With r2SCAN+D3(BJ), we obtain for a nanosheet of CdTeMoO$_6$ (space group P-42$_1$m, no. 113) (thickness 1 layer) a CBM effective mass of 1.06 m_e.

Calculations on a nanosheet of Zr$_2$SSe$_3$ (space group Cm, no. 8) (thickness 1 layer) with rev-vdW-DF2 yield a CBM effective mass of 0.38 m_e.

With r2SCAN+D3(BJ), we obtain for a nanosheet of In$_4$Se$_3$S (space group Pm, no. 6) (thickness 1 layer) a CBM effective mass of 0.22 m_e.

With DFT-LDA, we obtain for alpha-Ga$_2$O$_3$ (space group R-3c, no. 167) a CBM effective mass of 0.21 m_e. Measurements on Ga2O3 (alpha (corundum, rhombohedral), R-3c) find an electron mass of 0.316 m_e (film, along c, infrared ellipsometry).

Calculations on xenotime-type ScPO$_4$ with DFT (PBE) (remark: doubtful) yield a CBM effective mass of 2.63 m_e.

With rev-vdW-DF2, we obtain for a sheet of ZnBi2Te4 (space group R-3m) (1 layer) a CBM effective mass of 0.22 m_e.

Calculations on HfSn$_2$S$_5$Se (space group Cm, no. 8) with PBE+D3(BJ) yield a CBM effective mass of 0.61 m_e.

With DFT (PBEsol), we obtain for Ag2MgC2O6 (space group P-1) a CBM effective mass of 0.59 m_e.

Calculations on a sheet of SnO (space group Pmn21) (4 layers) with PBE+D3(BJ) yield a CBM effective mass of 0.30 m_e.

Calculations on SnSi3O8 (space group C2) with PW91 yield a CBM effective mass of 0.79 m_e.

With vdW-DF-cx, we obtain for MnNi2Cl6 (space group C2/m) (remark: doubtful) a CBM effective mass of 2.51 m_e.

Calculations on a nanosheet of Sn$_2$S$_3$Se (space group Cm, no. 8) (thickness of 2 layers) with r2SCAN+D3(BJ) (remark: doubtful) yield a CBM effective mass of 0.38 m_e.

With PBE+D3(BJ), we obtain for a nanosheet of BiSbSe$_2$Te (space group C2/m, no. 12) (thickness 1 layer) a CBM effective mass of 0.10 m_e.

With DFT (PBEsol), we obtain for TiSn2SiO8 (space group C2/m) (remark: doubtful) a CBM effective mass of 1.70 m_e.

Calculations on alpha-GeSe with GLLB-SC yield a CBM effective mass of 0.25 m_e.

Calculations on CaCdBi$_4$O$_{12}$ (space group Pm, no. 6) with DFT (PBEsol) yield a CBM effective mass of 0.56 m_e.

Calculations on a nanosheet of 2H-SnS$_2$ (space group P-3m1, no. 164) (thickness 1 layer) with DFT-LDA yield a CBM effective mass of 0.36 m_e.

Calculations on Lu$_2$TaNbO$_8$ (space group P2, no. 3) with DFT (PBE) (remark: doubtful) yield a CBM effective mass of 2.53 m_e.

With DFT-LDA, we obtain for AlInO$_3$ (space group R3c, no. 161) a CBM effective mass of 0.31 m_e.

With DFT (PBE), we obtain for Pb$_2$ZrSnO$_6$ (space group Fm-3m, no. 225) a CBM effective mass of 0.29 m_e.

With DFT (PBE), we obtain for ScInAl$_2$O$_6$ (space group Imm2, no. 44) a CBM effective mass of 0.45 m_e.

Calculations on K$_3$NaTe$_2$ (space group P-4m2, no. 115) with DFT (PBE) yield a CBM effective mass of 0.28 m_e.

Calculations on Cs$_3$CuO (space group P6$_3$/mmc, no. 194) with DFT (PBEsol) yield a CBM effective mass of 0.53 m_e.

Calculations on a nanosheet of InGaTe$_2$ (space group P6$_3$mc, no. 186) (thickness 1 layer) with PBE+D3(BJ) (remark: doubtful) yield a CBM effective mass of 0.13 m_e.

With r2SCAN+rVV10, we obtain for a nanosheet of Mo$_2$S$_2$SeTe (space group Pm, no. 6) (thickness of 2 layers) (remark: doubtful) a CBM effective mass of 0.64 m_e.

Calculations on a nanosheet of BN (space group Fmm2, no. 42) (thickness of 3 layers) with non-SCC DFTB+LJ (tight binding) yield a CBM effective mass of 0.52 m_e.

With DFT (PBE), we obtain for Si9Ge3N16 (space group P1) a CBM effective mass of 0.53 m_e.

With PBE+D3(BJ), we obtain for a nanosheet of PtS$_2$ (space group P-3m1, no. 164) (thickness of 2 layers) a CBM effective mass of 0.37 m_e.

With r2SCAN+D3(BJ)-ATM, we obtain for In4TeSeS2 (space group P3m1) a CBM effective mass of 0.14 m_e.

With AM05, we obtain for SnGeSeTe (space group R3m, no. 160) (remark: doubtful: the gap is so narrow that the bands may be inverted) a CBM effective mass of 0.13 m_e.

With revPBE, we obtain for Cs$_2$Se$_3$ (space group Cmc2$_1$, no. 36) a CBM effective mass of 0.56 m_e.

Calculations on Cs$_6$CuAgO$_2$ (space group P-6m2, no. 187) with DFT-LDA yield a CBM effective mass of 0.57 m_e.